First-principles data

Within DFT-HSE06, Mg5SSeTe3 (R3m) (under uniaxial strain of +2.4% in the [1-100] direction, other dimensions fixed) is found to have a computed smallest direct gap of 2.436 eV, an energy relative to the unstrained cell of 3.386 meV/atom and a uniaxial stress, positive in tension of 1.528 GPa.

C6N4 (P21/c) (at 8 GPa) was studied in r²SCAN+D3(BJ), where its computed smallest direct gap equals 1.561 eV.

Within DFT-r2SCAN, BaSBr (C2/m) is found to have a computed smallest direct gap of 2.424 eV.

ZnB2C8N8 (P-3m1) was studied in HSE06+D3(BJ), where its computed smallest direct gap equals 7.412 eV.

Within GLLB-SC, brannerite-type ZnV2O6 (C2/m) (+1.5% biaxial strain in the (010) plane) is found to have a computed smallest direct gap of 3.704 eV. Measurements on unstrained ZnV2O6 (C2/m) find a smallest direct gap of 2.6 eV (powder, diffuse reflectance).

Within DFT-HSE06, Li2BaSiO4 (I-42m) is found to have a computed smallest direct gap of 6.505 eV and a median energy of the optical transitions of 12.67 eV.

Within HSE06+D3(BJ), SnH3BrClF (Pnma) is found to have a computed smallest direct gap of 4.045 eV and a hole mass (harmonic mean over directions) of 2.999 m_e.

Within DD-PBE0, Hf2ZrPbO8 (P-42m) is found to have a computed smallest direct gap of 3.831 eV and a median energy of the optical transitions of 9.497 eV.

Within rMS-RPBEl, beta-V2O5 (P2_1/m) is found to have a computed smallest direct gap of 1.996 eV. In the lab, V2O5 (Pmmn) shows a smallest direct gap of 2.3 eV (powder, diffuse reflectance).

Within HSE12, ramsdellite-type TiO2 is found to have a computed smallest direct gap of 4.762 eV. Experiment gives TiO2 (anatase, I41/amd) a smallest direct gap of 3.98 eV (experiment quoted from earlier work).

HgIn4Sb4Se (R3m) (on the lattice of HgIn4Sb4S) was studied in DFT-HSE06, where its computed smallest direct gap equals 0.235 eV.

C4HClN2S2 (P21/c) (at 1 GPa) was studied in HSEsol, where its computed smallest direct gap equals 2.219 eV.

BaCuAs (I4_1md) was studied in optB88-vdW (remark: doubtful: the gap is so narrow that the bands may be crossed or inverted), where its computed smallest direct gap equals 0.172 eV.

Within DFT-HSE06, LaNbS4 (I4_1/a) is found to have a computed smallest direct gap of 2.158 eV.

C10H8I2N2Pt (C2/c) (4 GPa) was studied in HSE06+D3(BJ), where its computed smallest direct gap equals 2.242 eV.

InAlW2O8 (P-3m1) was studied in DFT-HSE06, where its computed smallest direct gap equals 5.340 eV and its median energy of the optical transitions equals 9.035 eV.

Within r²SCAN+D3(BJ), C10H4Cl2N4Se4 (P2_1/c) is found to have a computed smallest direct gap of 1.414 eV.

Within DFT-r2SCAN, Zn4SSe2Te (P-4m2) is found to have a computed smallest direct gap of 1.646 eV.

CdPb5S2Se4 (P1) (in the CdHg5S2Se4 lattice) was studied in DFT-HSE06, where its computed smallest direct gap equals 1.067 eV.

MgCdHfO4 (Imma) was studied in DFT-HSE06, where its computed smallest direct gap equals 4.306 eV.

Sr3PbO4 (Pm-3m) was studied in DFT-PBEsol, where its computed smallest direct gap equals 1.472 eV.

Within DFT (LDA), LiBa4TaNb2O12 (I4/mmm) (in the LiSr4TaNb2O12 lattice) is found to have a computed smallest direct gap of 2.533 eV.

Within TPSSh, Ga2O3 (Pnma) (uniaxial strain ε = +2.25% along [100]) is found to have a computed smallest direct gap of 2.753 eV. Experiment gives unstrained Ga2O3 (β, C2/m) a smallest direct gap of 4.9 eV (ARPES).

Cs3TlF6 (I4/mmm) was studied in vdW-DF-cx, where its computed smallest direct gap equals 4.055 eV.